According to DFT-PBEsol, Ta2P3 (P-6m2) has a room-temperature resistivity of 53.2 micro-ohm cm.
According to DFT-r2SCAN, Sr$_2$NiGe (R3m, rhombohedral) has a room-temperature resistivity of 55.7 micro-ohm cm.
At the DFT-PBEsol level, MgAu2Zn (P4/mmm) shows a room-temperature resistivity of 7.3 micro-ohm cm.
At the DFT-PBEsol level, InGaTe$_2$ (P4/mmm, tetragonal) shows a room-temperature resistivity of 24.5 micro-ohm cm.
According to DFT-PBEsol, Zr3Ni (P4/mmm) has a room-temperature resistivity of 42.6 micro-ohm cm.
According to DFT-PBEsol, Cd$_3$Cu (Pmm2, orthorhombic) (at the lattice parameters of Ag$_3$Cu) has a room-temperature resistivity of 3.3 micro-ohm cm.
At the DFT-r2SCAN level, V$_4$CN$_3$ (Pmm2, orthorhombic) shows a room-temperature resistivity of 34.9 micro-ohm cm.
According to DFT-PBEsol, RuGa$_2$Al$_6$ (P-62m, hexagonal) has a room-temperature resistivity of 15.8 micro-ohm cm.
According to DFT-r2SCAN, Hf$_2$CB (I4$_1$/amd, tetragonal) has a room-temperature resistivity of 8.9 micro-ohm cm.
At the DFT-PBEsol level, CoPdO$_2$ (R-3m, rhombohedral) (at the lattice parameters of RhPdO$_2$) shows a room-temperature resistivity of 16.7 micro-ohm cm. As measured, unstrained CoPdO2 (R-3m) has a resistivity of 3.65 μΩ cm (in the basal plane, 300 K, four top contacts).
According to DFT-PBEsol, SrZn$_2$Al$_2$ (I4/mmm, tetragonal) (at the lattice parameters of LaZn$_2$Al$_2$) has a room-temperature resistivity of 8.8 micro-ohm cm.
According to DFT-r2SCAN, Zr$_4$SiSn (I422, tetragonal) has a room-temperature resistivity of 27.5 micro-ohm cm.
According to DFT-PBEsol, Zr$_5$CN$_4$ (P-6m2, hexagonal) has a room-temperature resistivity of 62.6 micro-ohm cm.
According to DFT-r2SCAN, Sr$_2$PdAgN (P4/mmm, tetragonal) has a room-temperature resistivity of 26.6 micro-ohm cm.
At the DFT-PBEsol level, NbGe (P2$_1$3, cubic) shows a room-temperature resistivity of 31.5 micro-ohm cm.
According to DFT-PBEsol, LaCd$_2$ (Fd-3m, cubic) has a room-temperature resistivity of 40.6 micro-ohm cm.
At the DFT-PBEsol level, Ti$_3$Cu$_3$SiGe$_2$ (P-62m, hexagonal) (at the lattice parameters of Sc$_3$Cu$_3$SiGe$_2$) (remark: doubtful) shows a room-temperature resistivity of 203.1 micro-ohm cm.
According to DFT-r2SCAN, Ti$_4$C$_2$SbP (P-6m2, hexagonal) has a room-temperature resistivity of 56.4 micro-ohm cm.
According to DFT-PBEsol, TiNb4 (R-3m) has a room-temperature resistivity of 47.7 micro-ohm cm.
According to DFT-PBEsol, Lu$_3$Ag$_2$Al (P-3m1, trigonal) (at the lattice parameters of Y$_3$Ag$_2$Al) has a room-temperature resistivity of 46.6 micro-ohm cm.
At the DFT-PBEsol level, Hf4InC2Se (P-6m2) shows a room-temperature resistivity of 14.8 micro-ohm cm.
At the DFT-r2SCAN level, PtNiSi$_2$ (Pmc2$_1$, orthorhombic) shows a room-temperature resistivity of 16.4 micro-ohm cm.
According to DFT-PBEsol, TiPd$_2$Zn (I4/mmm, tetragonal) (remark: doubtful) has a room-temperature resistivity of 43.7 micro-ohm cm.
According to DFT-PBEsol, TaWNb$_2$P$_4$ (Fmm2, orthorhombic) has a room-temperature resistivity of 17.9 micro-ohm cm.